Simulation summary

Sn2Si6C7Ge (P3m1), P substituting for C (site 5 of 7), 4.76% P / GGA-PBEsol / density of states within about 0.4 eV of the Fermi energy: 0.144 states/eV per atom
Sn2GeSi21 (Cmm2) / GGA-PBE / crystallographic density D_x: 2.724 g/cc / average distance from each atom to its closest neighbor: 2.386 Å / lattice constant a: 9.560 Å / unit-cell parameter b: 11.79 Å / lattice parameter c: 9.733 Å / average distance between Ge and its 4 nearest neighbours: 2.441 Å
Mo3NbW2 (C2/m, monoclinic), (100) surface, 9.5 Å film / r²SCAN / average distance from each atom to its closest neighbor: 2.652 Å / geometric slab thickness excluding atomic radii: 7.763 Å / shortest nearest-neighbor distance: 2.563 Å
VSi2 (vanadium disilicide), (0001) slab, about 8 Å thick, with Ti for the outermost V / GGA-PBE (remark: doubtful) / average distance from each atom to its closest neighbor: 2.519 Å / vertical height h between the lowest and highest atoms: 6.580 Å / distance from a substituted site to the nearest host atom in the film: 2.577 Å
Si4TaTi (Amm2, orthorhombic), neutral Ti monovacancy, 30-atom cell, from the pure elements / GGA-PBEsol / formation energy: 2.05 eV
AgAuSSe (R3m) / PW91 / theoretical E_g: 0.00 eV
delafossite silver aluminate (R-3m, rhombohedral), (11-20) surface, 5.8 Å film / HSE06@PBE / theoretical E_g: 2.76 eV [experiment: bulk AgAlO2 (3-layer polytype, R-3m): band gap 3.2 eV (powder, diffuse reflectance)]
rutile tungsten dioxide, (100) surface, 12.5 Å film / GGA-PBE / workfunction: 5.89 eV [experiment: WO2 (P21/c): work function 4.95 eV]
CeNi2B2C (cerium nickel borocarbide) (I4/mmm, tetragonal), (100) surface, 3.6 Å film / r²SCAN / density of states within about 0.2 eV of the Fermi energy: 1.466 states/eV per atom
MgO4Zn3 (Cm, monoclinic) / SevenNet-l3i5 (machine-learned potential) / ΔH_f: -1.74 eV/atom
Al2CoCu, (110) slab, about 10 Å thick, with In for the outermost Al / GGA-PBE / workfunction: 4.27 eV
zincblende tantalum carbide / GGA-PBEsol / lattice constant a: 4.795 Å / crystallographic density D_x: 11.63 g/cc / average distance from each atom to its closest neighbor: 2.076 Å / average distance between Ta and its 4 nearest neighbours: 2.076 Å [experiment: TaC (face-centred cubic, Fm-3m): density 14.3 g/cm³]
L10 AuPd / GGA-PBE / ⟨v_F⟩: 5.060 10⁵ m/s
GeC (germanium carbide) (P63/mmc, hexagonal), nanosheet, 1 layer / rev-vdW-DF2 / cleavage energy E_cl: 0.31 J/m2
β-MoSi2 (P6222), (0001) surface, 6.6 Å film / revPBE (remark: doubtful: it includes the strain energy of another functional's geometry) / surface energy per unit area: 1.91 J/m2
NbCl4 (niobium tetrachloride) (C2/m, monoclinic) / r2SCAN+D3(BJ)-ATM / mean atomic volume: 24.8 Å³/atom [experiment: volume 24.57 Å³/atom (diffraction)]
HfSSe (C2/m, monoclinic), nanosheet, 3 layers / DFT-LDA / cleavage energy E_cl: 0.21 J/m2
Pt3Sc2Si2, (010) slab, about 9 Å thick, with Lu for the outermost Sc / GGA-PBE / density of states within about 0.2 eV of the Fermi energy: 0.468 states/eV per atom
AgAl5Cu4 (Cm, monoclinic) / SevenNet-0 (machine-learned potential) / mean atomic volume: 14.8 Å³/atom
CdMnSSe (R3m, rhombohedral) / DFT-LDA (remark: not the ground state) / net magnetic moment μ: 1.25 Bohr magnetons per atom
PtS2 (platinum disulfide), nanosheet / revPBE / ionization potential: 6.27 eV
Zr3N4 (zirconium(IV) nitride) (Fd-3m, cubic) / GGA-PBEsol (remark: doubtful) / ΔH_f: -1.66 eV/atom
BN (P-6m2), sheet, 3 layers / GGA-PBEsol / ionization potential: 5.85 eV
IrNiCuAl3 (P4mm) / MACE-MPA-0 (machine-learned potential) / ΔH_f: -0.60 eV/atom
BiSbSeTe2 (R3m, rhombohedral), nanosheet, 2 layers / PBE0@PBE (remark: doubtful) / ionization potential: 4.95 eV
HfS4Zr, Ta on the Hf site in a sheet, 16.7% Ta / GGA-PBE / theoretical width of the largest electronic gap close to E_F: 0.987 eV / theoretical highest occupied to lowest unoccupied eigenvalue gap: 0.000 eV
GeSi (Ama2, orthorhombic), neutral Si monovacancy (next to 1 Ge and 3 Si), 32-atom cell, Ge-rich / GGA-PBEsol (remark: doubtful: a label or description may not fit the structure that was computed) / formation energy: 2.24 eV
As2Ga3O12P (C2, monoclinic) / MACE-MPA-0 (machine-learned potential) / bulk modulus K: 29 GPa
α-chromia, neutral H interstitial, 40-atom cell / DFT-LDA / total spin magnetic moment of the cell: 1 μB / largest single-site spin moment (m_max): 3.142 μB
PbSe2Sn, nanosheet / HSEsol (remark: doubtful) / E_vac − E_CBM: 3.04 eV
GeHfN4O2Si2 (P1, triclinic) / GGA-PBE / hole eff. mass (directional harmonic avg.): 2.138 m_0
Al4AsGaSb4 (Cm, monoclinic) / PET-OMAD-S (machine-learned potential) / isotropic aggregate V_P: 4.572 km s⁻¹ / speed of sound (shear waves, polycrystal): 2.587 km s⁻¹ / Debye temperature from elastic constants: 283.1 K